Computed values

Formula; Space group; System; Functional; Remark; Result; expt.
LuPd3; Pm-3m; -; RPBE; -; energy of formation -0.86 eV per atom; -
Cs₂In₂(Te₄O₁₀)(TeO₃)₂; P1̄; -; r²SCANh; -; volume 18.4 Å³ per atom; volume 17.95 Å³/atom (298 K, diffraction)
defect chalcopyrite zinc thiogallate; I4̄; -; AM05; -; volume 20.8 Å³ per atom; -
rock salt magnesium sulfide; Fm3̄m; r²SCAN-relaxed geometry; G0W0 from r²SCAN; -; computed band gap 4.76 eV; -
chrysoberyl (beryllium aluminate); -; -; LAK; -; bulk modulus 236 GPa; bulk modulus 242 GPa (chrysoberyl, single crystal, isothermal, pressure derivative assumed 4, static compression)
ScSI; Pmmn; -; r²SCAN+D4; -; energy of formation -1.89 eV per atom; -
wolframite-type manganese molybdate; -; -; r²SCAN0; -; "lattice constant a 4.798 Å; lattice constant b 5.744 Å; lattice constant c 4.918 Å; cell angle β 90.58 degrees"; -
uvarovite (Ca₃Cr₂Si₃O₁₂); -; -; r²SCAN0; -; "isotropic shear modulus 103 GPa; isotropic Young's modulus 257 GPa; isotropic Poisson's ratio 0.250; elastic constant C11 331 GPa; elastic constant C12 90.8 GPa; elastic constant C13 90.8 GPa"; shear modulus 92 GPa (uvarovite garnet), C11 304 GPa (uvarovite, garnet, single crystal, 298 K), C12 91 GPa (uvarovite, garnet, single crystal, 298 K)
triclinic copper tungstate; -; -; r²SCAN+U; -; "lattice constant a 4.719 Å; lattice constant b 4.881 Å; lattice constant c 5.863 Å; cell angle α 88.02 degrees; cell angle β 82.64 degrees; cell angle γ 87.22 degrees"; a = 4.709, b = 5.845, c = 4.884 Å (triclinic cuproscheelite, powder x-ray diffraction, on the paper's own axes)
gallium arsenide; -; -; PBEsol; -; "isotropic shear modulus 43.2 GPa; isotropic Young's modulus 107 GPa; isotropic Poisson's ratio 0.242; elastic constant C11 109 GPa; elastic constant C12 49.3 GPa; elastic constant C13 49.3 GPa"; shear modulus 48.8 GPa (zincblende, isotropic polycrystal average), Young's modulus 118 GPa, Poisson's ratio 0.24, C11 119 GPa (300 K), C12 53.4 GPa (300 K)
rock-salt LaSe; Fm-3m; -; PET-OMATPES (a learned potential that was trained on r²SCAN), at its own relaxed structure and not DFT's; -; volume 28.3 Å³ per atom; volume 27.65 Å³/atom (diffraction)
GdRh2; Fd-3m; -; LAK; -; volume 18.7 Å³ per atom; -
chromite (FeCr₂O₄); -; -; r²SCAN0; -; "isotropic shear modulus 72.3 GPa; isotropic Young's modulus 194 GPa; isotropic Poisson's ratio 0.344; elastic constant C11 270 GPa; elastic constant C12 177 GPa; elastic constant C13 177 GPa"; shear modulus 104.9 GPa (chromite, spinel, single crystal, 298 K), C11 322.5 GPa (chromite, single crystal, 298 K), C12 143.7 GPa (chromite, single crystal, 298 K)
molybdenum diiodide; Cmce; -; r²SCAN+D3; -; net moment 0.00 μB per atom; -
KIn(TeO₃)₂; Pnma; -; HSEsol; -; volume 15.7 Å³ per atom; volume 16.01 Å³/atom (298 K, diffraction)
LiIn; Fd3̄m; -; r²SCAN+D4; -; "longitudinal speed of sound 3.65 km/s; transverse speed of sound 2.01 km/s; Debye temperature 235 K"; -
L12 FeNi₃; -; -; revTPSS; -; "spin moment of Fe 2.93 μB; spin moment of Ni 0.71 μB"; ordered moment 3 μB (for Fe, ordered alloy, approximate value, neutron scattering), ordered moment 0.65 μB (for Ni, neutron diffraction)
rock salt niobium carbide; Fm3̄m; -; PBE+D3; -; energy of formation -0.59 eV per atom; formation enthalpy -140.6 kJ/mol (298.15 K)
Cs2Ba3(P2O7)2; P212121; on the r2SCAN structure; HISS; -; computed least direct gap 7.50 eV; -
Ba₂YInTe₅; Cmc2₁; -; HSE06+D3; -; "lattice constant a 4.477 Å; lattice constant b 19.737 Å; lattice constant c 13.927 Å"; a = 4.514, b = 20.087, c = 14.093 Å (153 K, diffraction, on the paper's own axes)
Heusler Pd₂TiIn; -; -; HSEsol; -; spin moment of Ti 0.48 μB; -
rock-salt VN; Fm-3m; -; PBE0; -; computed band gap 2.07 eV; band gap 0 eV (NaCl type, a metal, no gap)
rutile zinc fluoride; P4₂/mnm; -; PET-OMAD, Reuss's bound at 300 K, on a structure that the potential relaxed and DFT didn't; -; bulk modulus 99 GPa; bulk modulus 105.2 GPa (adiabatic)
CsGdCdSe₃; Cmcm; -; PBEsol; in its own antiferromagnetic order; net moment 0.00 μB per atom; -
cesium manganese bromide; P6₃/mmc; -; rev-vdW-DF2; -; computed band gap 1.96 eV; -
NaCl-type strontium oxide; -; -; PBE0; -; static permittivity 17.4; static permittivity 13
antifluorite Be2B; Fm-3m; -; r²SCAN+rVV10; -; lattice constant a 4.568 Å; a = 4.67 Å (cubic)
tetragonal scheelite bismuth vanadate; I4₁/a; -; HSEsol; -; "lattice constant a 5.071 Å; lattice constant c 11.500 Å"; a = 5.147, c = 11.722 Å (tetragonal scheelite type)
B1 yttrium antimonide; -; -; revPBE+D3; -; lattice constant a 6.098 Å; a = 6.165 Å (single crystal, 293 K, single-crystal X-ray diffraction)
brown phase BaNd₂CuO₅; -; -; revPBE; -; volume 15.3 Å³ per atom; volume 14.52 Å³/atom (diffraction)
hexagonal tantalum diboride; -; -; rev-vdW-DF2; -; "isotropic shear modulus 197 GPa; isotropic Young's modulus 487 GPa; isotropic Poisson's ratio 0.237; elastic constant C11 600 GPa; elastic constant C12 142 GPa; elastic constant C13 215 GPa"; shear modulus 228 GPa (powder), Young's modulus 551 GPa
trippkeite copper(II) metaarsenite; -; -; r²SCAN+D3; -; net moment 0.14 μB per atom; net moment 0.15 μB/atom (at 1.85 K, by SQUID magnetometry, on randomly oriented crystals)